{"formula": "orthorhombic ZrTa2MoS8", "sg": "Pmm2", "case": "neutral V_{S} defect (next to 2 Mo and 1 Ta), 24-atom supercell", "xc": "r²SCAN+rVV10", "mean radial displacement of the defect's first coordination shell (positive outward) [Å]": 0.114, "maximum host-atom displacement Δr_max [Å]": 0.459}
{"formula": "TaMo2", "sg": "I4/mmm", "case": "Fe substituting for Mo, 1 in 18", "xc": "r2SCAN meta-GGA", "a-axis lattice constant [Å]": 3.181, "unit cell dimension c [Å]": 9.611, "average bond length at the dopant site (8 nearest neighbors) [Å]": 2.728, "relative change in mean atomic volume [%]": -0.627}
{"formula": "NbGa", "sg": "I41/amd", "xc": "DFT (PBEsol)", "DOS within ~0.2 eV of EF [states/eV per atom]": 0.290}
{"formula": "trigonal Ir2Co3Ag", "sg": "P3m1", "case": "(11-20) surface, 6.6 Å thick", "xc": "DFT (PBEsol)", "net magnetization [Bohr magnetons per atom]": 1.06}
{"formula": "rhombohedral HfZr2S6", "sg": "R-3", "case": "Ta_{Hf} defect, 1 of 4 replaced", "xc": "vdW-DF", "calculated maximum gap around the Fermi energy [eV]": 0.786, "calculated E_LUMO − E_HOMO [eV]": 0.000}
{"formula": "cubic Ti2MoAu", "sg": "Fm-3m", "case": "(110) surface, 4.5 Å thick", "xc": "r²SCAN+SOC", "DOS within ~0.2 eV of EF [states/eV per atom]": 0.970}
{"formula": "Sr2Rh", "sg": "Fm-3m", "xc": "WC", "remark": "doubtful: it includes the strain energy of another functional's geometry", "formation energy per atom [eV atom⁻¹]": -0.09}
{"formula": "hexagonal YH2Cl", "sg": "P6/mmm", "case": "Se_{Cl} defect, Se doping level: 25%", "xc": "r2SCAN meta-GGA", "a-axis lattice constant [Å]": 3.847, "unit cell dimension c [Å]": 5.309, "average bond length at the dopant site (2 nearest neighbors) [Å]": 2.691, "relative change in mean atomic volume [%]": 1.664}
{"formula": "tetragonal WRu4Al3", "sg": "I4/mmm", "case": "(100) surface, 4.2 Å thick", "xc": "r2SCAN meta-GGA", "average nearest-neighbor distance ⟨dNN⟩ [Å]": 2.513, "vertical distance between the film's topmost and bottommost nuclei [Å]": 2.553, "min. internuclear distance [Å]": 2.437}
{"formula": "orthorhombic Mg3Zn5O8", "sg": "Fmm2", "case": "Au_{Mg} defect (site 2 of 2), 1 of 6 replaced", "xc": "LDA+U", "cell spin magnetic moment [μB]": 0.990, "maximum spin magnetic moment on a single atom [μB]": 0.433}
{"formula": "AlB2-type VB2", "sg": "P6/mmm", "case": "(10-11) surface, 7.8 Å film", "xc": "DFT-LDA", "electron work function [eV]": 4.95, "experiment": "VB2 (P6/mmm): work function 3.88 eV"}
{"formula": "tetragonal FrNa2SbS4", "sg": "I-42m", "case": "(100) surface, 3.7 Å thick", "xc": "HISS", "calculated minimum direct energy gap [eV]": 3.674}
{"formula": "monoclinic YSc4InN6", "sg": "Pm", "case": "C_{N} defect (next to 1 In, 3 Sc and 2 Y), 1 of 12 replaced", "xc": "mBEEF", "remark": "doubtful: the moment doesn't fit the electron count, so bands are partly filled on this k-mesh", "calculated maximum gap around the Fermi energy [eV]": 0.624, "calculated E_LUMO − E_HOMO [eV]": 0.000}
{"formula": "orthorhombic Ti2TaSi6", "sg": "C222", "xc": "r2SCAN meta-GGA", "a-axis lattice constant [Å]": 4.738, "b-axis lattice constant [Å]": 8.175, "unit cell dimension c [Å]": 6.559, "crystal density [g cm⁻³]": 5.819, "average nearest-neighbor distance ⟨dNN⟩ [Å]": 2.556, "min. internuclear distance [Å]": 2.525}
{"formula": "monoclinic Rb2CaSn2Se4", "sg": "C2/m", "case": "(010) surface, 8.3 Å thick", "xc": "BEEF-vdW", "remark": "doubtful: it includes the strain energy of another functional's geometry", "surface energy γ [J m-2]": 0.33}
{"formula": "HfCo6Si6", "sg": "P6/mmm", "case": "(10-11) surface, 11.0 Å film", "xc": "r²SCAN+rVV10", "surface energy γ [J m-2]": 2.48}
{"formula": "tetragonal In2PbF4", "sg": "I4/mmm", "xc": "r2SCAN meta-GGA", "remark": "doubtful: it includes the strain energy of another functional's geometry", "formation energy per atom [eV atom⁻¹]": -2.15}
{"formula": "rhombohedral LuHCl", "sg": "R-3m", "case": "2D sheet, 3-layer stack", "xc": "r²SCAN+D3(BJ)", "remark": "doubtful", "mean spacing of neighbouring layers [Å]": 8.948}
{"formula": "orthorhombic B5N4P", "sg": "Imm2", "xc": "PET-OMat-S (machine-learned potential)", "formation energy per atom [eV atom⁻¹]": -0.78}
{"formula": "hexagonal Sc3Cu4Si2", "sg": "P-62m", "case": "(10-10) surface, 16.4 Å thick", "xc": "DFT (PBEsol)", "DOS within ~0.2 eV of EF [states/eV per atom]": 0.587}
{"formula": "Fe5Al6", "sg": "Immm", "case": "(001) surface, 5.9 Å film", "xc": "HISS", "remark": "doubtful", "electron work function [eV]": 4.32}
{"formula": "As2S2Se", "case": "Zn_{As} defect (site 2 of 2) in a sheet, 1 of 8 replaced", "xc": "HSE06 hybrid DFT", "calculated maximum gap around the Fermi energy [eV]": 1.913, "calculated E_LUMO − E_HOMO [eV]": 0.777, "cell spin magnetic moment [μB]": 1, "maximum spin magnetic moment on a single atom [μB]": 0.227}
{"formula": "monoclinic In3Al2P5", "sg": "C2/m", "case": "(010) surface, 3.7 Å thick", "xc": "HSE12+SOC", "calculated minimum direct energy gap [eV]": 0.915, "experiment": "In3Al2P5 (alloy, P63mc): band gap 2.23 eV (nanostructure, 300 K, photoluminescence)"}
{"formula": "tetragonal Cd4SSe2Te", "sg": "I-42m", "xc": "HSE06 hybrid DFT", "calculated maximum gap around the Fermi energy [eV]": 1.518, "calculated E_LUMO − E_HOMO [eV]": 1.518}